{"formula": "cubic intermetallic MnCo", "sg": "Pm-3m, no. 221", "case": "-1.5% biaxial strain in the (111) plane", "xc": "MEAM (force field)", "volume [Å^3/atom]": 11.2}
{"formula": "monoclinic ZrSSe", "sg": "C2/m, no. 12", "case": "+0.75% uniaxial strain along [010]", "xc": "PBE+D3(BJ)", "strain energy [meV/atom]": 0.467, "uniaxial tensile stress (negative in compression) [GPa]": 0.856}
{"formula": "HfV3Si8", "sg": "Amm2", "xc": "PET-OMAD-S (machine-learned potential)", "remark": "without LO-TO splitting", "highest Γ-point phonon frequency [cm^-1]": 492}
{"formula": "monoclinic ordered PtS₀.₅Se₁.₅", "sg": "P2₁/m, no. 11", "case": "-0.5% uniaxial strain along [001]", "xc": "GFN1-xTB (tight binding)", "remark": "doubtful: it relaxed to a cell whose proportions differ from the given one's by over 8%", "volume [Å^3/atom]": 19.2}
{"formula": "rhombohedral Bi₃AlO₆ (bismuth aluminum oxide)", "sg": "R3, no. 146", "xc": "optB86b-vdW", "remark": "doubtful: it includes the strain energy of another functional's geometry", "formation energy per atom [eV atom⁻¹]": -1.75}
{"formula": "orthorhombic intermetallic AuCoSn₈", "sg": "C222, no. 21", "xc": "PBE", "formation energy per atom [eV atom⁻¹]": -0.01}
{"formula": "tetragonal SrCaRu₂O₆ (strontium calcium ruthenium oxide)", "sg": "I-42m, no. 121", "case": "+3% biaxial strain in the (100) plane", "xc": "MACE-MPA-0 (machine-learned potential)", "strain energy [meV/atom]": 13.43, "mean in-plane stress (negative in compression) [GPa]": 5.860}
{"formula": "trigonal intermetallic Au₂CoAl", "sg": "P3m1, no. 156", "case": "at 2.5 GPa", "xc": "LDA", "density of electronic states g(E) within roughly 0.2 eV on either side of the Fermi level [states/eV per atom]": 0.694, "avg. Fermi velocity vF [10⁵ m/s]": 3.704, "spin polarization P close to the Fermi level [%]": -25.50, "max. atomic spin moment ms [Bohr magnetons]": 0.866}
{"formula": "zirconium(IV) selenide", "case": "2D sheet, on the lattice of ZrS2", "xc": "LDA", "computed bandgap energy [eV]": 0.00}
{"formula": "monoclinic MoTi₃Si₂C₆", "sg": "C2, no. 5", "xc": "SevenNet-0 (machine-learned potential)", "volume [Å^3/atom]": 12.1}
{"formula": "orthorhombic Ti₂CdSi (titanium cadmium silicide)", "sg": "Pmmm, no. 47", "case": "+5.4% shear strain between [010] and [100]", "xc": "PBEsol", "mean nearest-neighbour (NN) spacing [Å]": 2.694, "shortest Cd nearest-neighbour distance [Å]": 2.824, "maximum distance from Cd to its first-shell neighbors [Å]": 2.929}
{"formula": "fluorite-type cobalt disilicide", "case": "+2% biaxial strain in the (001) plane", "xc": "PET-OMat-S (machine-learned potential)", "strain energy [meV/atom]": 7.110, "mean in-plane stress (negative in compression) [GPa]": 4.057}
{"formula": "trigonal CSi₃O₈", "sg": "P3m1, no. 156", "xc": "BLYP", "effective mass of electrons [m_0]": 0.61}
{"formula": "monoclinic GeWSe₄", "sg": "P2/m, no. 10", "xc": "rev-vdW-DF2", "computed bandgap energy [eV]": 0.00}
{"formula": "tetragonal SiTi", "sg": "I-4m2, no. 119", "xc": "PBE", "density of electronic states g(E) within roughly 0.2 eV on either side of the Fermi level [states/eV per atom]": 0.407}
{"formula": "CsRbSnBrI5", "sg": "Imm2", "xc": "PBE+D3(BJ)", "remark": "doubtful: the gap is so narrow that the bands may be crossed or inverted", "computed smallest direct gap [eV]": 0.053}
{"formula": "trigonal Al₃NPAs", "sg": "P3m1, no. 156", "xc": "PBE", "unit cell dimension a [Å]": 3.686, "lattice parameter c [Å]": 9.170, "density [g/cm^3]": 3.091, "mean nearest-neighbour (NN) spacing [Å]": 2.162, "shortest Al nearest-neighbour distance [Å]": 1.896, "maximum distance from Al to its first-shell neighbors [Å]": 2.456}
{"formula": "CsCl-type rhodium aluminide", "xc": "PBEsol", "compression modulus [GPa]": 213}
{"formula": "Ni5Cd4Ga", "sg": "P4/m", "xc": "LDA", "remark": "doubtful: it includes the strain energy of another functional's geometry", "formation energy per atom [eV atom⁻¹]": -0.04}
{"formula": "monoclinic Hg₂Cd₃S₂Te₃", "sg": "Cm, no. 8", "case": "-3% biaxial strain in the (001) plane", "xc": "LDA", "volume [Å^3/atom]": 28.6}
{"formula": "rhombohedral ordered Sn₀.₅Ge₀.₅", "sg": "R-3m, no. 166", "case": "+3% biaxial strain in the (0001) plane, other dimensions held", "xc": "PBEsol", "remark": "doubtful: the k-mesh, or the interpolation on it, may be too coarse", "density of electronic states g(E) within roughly 0.2 eV on either side of the Fermi level [states/eV per atom]": 0.072}
{"formula": "tetragonal intermetallic HfTlAlBi₂", "sg": "P-4m2, no. 115", "xc": "PBE", "density of electronic states g(E) within roughly 0.2 eV on either side of the Fermi level [states/eV per atom]": 0.733}
{"formula": "wurtzite indium monophosphide", "sg": "P6₃mc, no. 186", "xc": "GFN1-xTB (tight binding)", "shear modulus (VRH average) [GPa]": 25.42, "Young's modulus (Voigt–Reuss–Hill average) [GPa]": 67.80, "C11 [GPa]": 103.3, "C12 [GPa]": 52.23, "C13 [GPa]": 43.31, "C33 [GPa]": 127.0, "measured": "InP (F-43m): shear modulus 33 GPa, Young's modulus 86 GPa"}
{"formula": "rhombohedral GaIn₃Se₂S₂", "sg": "R3m, no. 160", "case": "+2% biaxial strain in the (0001) plane", "xc": "PBE+D3(BJ)", "remark": "doubtful", "hole effective mass (harmonic mean over directions) [m_0]": 0.320}
{"formula": "rhombohedral Sn₂CGe", "sg": "R3m, no. 160", "xc": "PET-OMat-S (machine-learned potential)", "remark": "without LO-TO splitting", "highest Γ-point phonon frequency [cm^-1]": 529}
{"formula": "BaCl2", "sg": "P-62m", "xc": "PBE", "volume [Å^3/atom]": 30.2, "measured": "BaCl2 (Fm-3m): volume 32.95 Å³/atom (diffraction)"}
{"formula": "MoMn", "sg": "Cmmm", "xc": "PBEsol", "volume [Å^3/atom]": 13.2}
{"formula": "monoclinic HfNbAs₄ (hafnium niobium arsenide)", "sg": "Cm, no. 8", "xc": "PBEsol", "average of the 11 shortest interatomic distances from the Nb site [Å]": 2.851}
{"formula": "trigonal MnSnN₂ (manganese tin nitride)", "sg": "P3m1, no. 156", "case": "+1.5% biaxial strain in the (0001) plane, other dimensions held", "xc": "LDA", "density of electronic states g(E) within roughly 0.2 eV on either side of the Fermi level [states/eV per atom]": 0.487, "spin polarization P close to the Fermi level [%]": -17.82, "max. atomic spin moment ms [Bohr magnetons]": 2.269}
{"formula": "orthorhombic hafnium germanate", "sg": "P2₁2₁2, no. 18", "xc": "PBEsol", "hole effective mass (harmonic mean over directions) [m_0]": 1.539}
{"formula": "hexagonal boron nitride", "case": "+2% uniaxial strain along [1-100], other dimensions held", "xc": "GFN1-xTB (tight binding)", "effective mass of electrons [m_0]": 0.72}
{"formula": "monoclinic AlIn₃Sb₂As₂", "sg": "C2, no. 5", "case": "+1.6% biaxial strain in the (100) plane", "xc": "r2SCAN", "unit cell dimension a [Å]": 13.70, "unit-cell parameter b [Å]": 6.336, "lattice parameter c [Å]": 6.327, "density [g/cm^3]": 5.195, "mean nearest-neighbour (NN) spacing [Å]": 2.609, "shortest In nearest-neighbour distance [Å]": 2.667}